With r2SCAN+rVV10, we obtain for praseodymium calcium oxyborate in No. 8 a lattice constant a of 8.112 Å, a lattice constant b of 15.944 Å, a lattice constant c of 3.604 Å and a cell angle β of 101.37 degrees. As measured, it has a = 8.135, b = 16.067, c = 3.602 Å (295 K, powder XRD, on the paper's own axes).
Calculations on AlB2-type scandium diboride in No. 191 with PBEsol yield a lattice constant a of 3.125 Å and a lattice constant c of 3.486 Å. Experiment gives it a = 3.146, c = 3.518 Å (hexagonal).
With r2SCAN+D4, we obtain for lanthanum magnesium titanate in No. 14 a lattice constant a of 5.547 Å, a lattice constant b of 5.572 Å, a lattice constant c of 9.601 Å and a cell angle β of 125.21 degrees. Experimentally, it has a = 5.564 Å (powder XRD, on the paper's own axes).
Calculations on yttrium tetraboride in No. 127 with r2SCAN yield a lattice constant a of 7.103 Å and a lattice constant c of 4.018 Å. Experiment gives it a = 7.12, c = 4.04 Å (UB4 type).
With PBE+D3, we obtain for tin selenohypodiphosphate in No. 14 a lattice constant a of 6.816 Å, a lattice constant b of 7.588 Å, a lattice constant c of 11.555 Å and a cell angle β of 124.62 degrees. Measurements on it find a = 6.808, b = 7.682, c = 11.667 Å (single crystal, 293 K, single-crystal X-ray diffraction, on the paper's own axes).
With rVV10, we obtain for B33 HfPt in Cmcm a lattice constant a of 3.419 Å, a lattice constant b of 10.424 Å and a lattice constant c of 4.351 Å.
With PBEsol, we obtain for Heusler Pd2HfAl in Fm-3m a lattice constant a of 6.351 Å. Experimentally, Pd2HfAl (Fm-3m) has a = 6.37 Å (L2_1, polycrystal, powder XRD Rietveld).
With r2SCAN0, we obtain for La3Si2 in No. 127 a lattice constant a of 7.975 Å and a lattice constant c of 4.482 Å. As measured, it has a = 7.87, c = 4.5 Å.
Calculations on K2EuSiSe5 in No. 14 with PBEsol yield a lattice constant a of 11.571 Å, a lattice constant b of 9.742 Å, a lattice constant c of 8.727 Å and a cell angle β of 90.41 degrees.
Calculations on HoFeO3 in Pnma with HSE06 yield a lattice constant a of 5.570 Å, a lattice constant b of 7.590 Å and a lattice constant c of 5.247 Å. Experiment gives it a = 5.582, b = 7.585, c = 5.268 Å (orthorhombic perovskite, 7 K, Pnma setting, powder X-ray diffraction, on the paper's own axes).
Calculations on wurtzite cadmium sulfide with HSE06+D3 yield a lattice constant a of 4.114 Å and a lattice constant c of 6.692 Å. Measurements on it find a = 4.13, c = 6.69 Å (wurtzite).
Calculations on Nd4InSbS9 in No. 96 with r2SCANh yield a lattice constant a of 10.207 Å and a lattice constant c of 27.997 Å. Measurements on Nd4InSbS9 (P43212) find a = 10.072, c = 27.829 Å (293 K, diffraction).